Al1 B2 N3 [I-4m2], +0.8% equibiaxial strain in (001)
functional: GGA-PBEsol
bulk elastic modulus: 290 GPa

hexagonal InGaO3, +1.6% uniaxial strain parallel to [0001]
functional: HSE06@PBE
calculated minimum vertical band gap: 3.308 eV
experimental value: unstrained InGaO3 (β-Ga2O3 type, C2/m): band gap = 3.3 eV (approximate)

Al, +0.8% equibiaxial strain in (111)
functional: GGA-PBE
average DOS within approximately ±0.2 eV of the Fermi level: 0.391 states/eV per atom
mean Fermi velocity ⟨vF⟩: 14.90 10⁵ m/s
isotropically averaged Drude plasma energy: 12.48 eV
ωp (basal plane): 12.53 eV
Drude plasma energy ħω_p along the c axis: 12.37 eV
ρ × λ (directional average): 4.987 10⁻¹⁶ Ω m²
experimental value: unstrained Al (Fm-3m): plasma energy = 15 eV, plasma energy = 15.2 eV (from fit of measured dielectric function to free-electron model, optical), plasma energy = 14.76 eV (Drude parameter), product of resistivity and mean free path = 7.6 10⁻¹⁶ Ω m² (single crystal, by Fuchs' model, residual resistivity against thickness)

nickeline (NiAs), pressure: 2 GPa
functional: GGA-PBEsol
remark: without LO-TO splitting
highest Γ-point phonon frequency: 305 cm^-1